Crystal  Symmetry  Case  Theory  Remark  Result  measured
Sr₂OTe  P4/nmm  under 8 GPa  HSE06  -  ΔV/V -12.20 %  -
W2MoSe3STe2  P1  Cm order with 42% unlike pairs  GW (G0W0@r2SCAN)  -  computed band gap 1.30 eV  -
lithium thioantimonate (Li₃SbS₄)  I4/mmm  under 4.5 GPa  LDA  doubtful: the average over energy may be far from the value at the Fermi level itself, and can even change the other way  DOS near EF (about ±0.2 eV) 0.505 states/eV per atom  -
Sr4In2Au6Sn3Ge5  Fmm2  -  PBEsol  -  average volume per atom 22.9 Å³/atom  -
Sr₄As₂ClBr  Imma  -  PET-MAD-S 1.6+D3(BJ) (machine-learned potential)  -  arithmetic mean of the Voigt and Reuss shear moduli 23.76 GPa; isotropic Young's modulus in the Voigt–Reuss–Hill (VRH) scheme 58.18 GPa; highest zone-center phonon frequency of the computed cell 184.1 cm-1; total energy minus that of the P2/m configuration in which 46% of pairs are unlike 44.67 meV per atom; Poisson's ratio from the Hill-averaged bulk and shear moduli 0.224; longitudinal sound velocity vl (polycrystalline) 4.022 km/s  -
wurtzite CdS  P63mc  +2% biaxial strain in the (10-10) plane  MACE-MPA-0 (machine-learned potential)  -  elastic strain energy 4.581 meV per atom; avg. in-plane stress (+ = tension) 1.409 GPa  -
W₂VS₃Se₃  Cm  -  r2SCAN+D3(BJ)  -  shortest W nearest-neighbour distance 2.377 Å; maximum first-shell W–neighbour separation r_max 2.533 Å  -
Ge₇C  Pm  -  r2SCAN  -  DOS near EF (about ±0.2 eV) 0.083 states/eV per atom  -
niobium disulfide (NbS₂)  Pa3̄  -  HSE06+D3(BJ)  -  computed band gap 0.00 eV  NbS2 (P63/mmc): band gap 0 eV (a metal, no gap)
MgAl2O4  Cmce  -  HSE06  -  computed band gap 5.38 eV  -
Nb4CN3  Cmmm  -  WC  -  computed band gap 0.00 eV  -
MnB  Cmcm  +3% biaxial strain in the (001) plane, other dimensions held  HSE06  -  net magnetization 1.35 μB per atom  unstrained MnB (Cmcm): saturation moment per atom 0.77 μB (10 K, vibrating-sample magnetometry)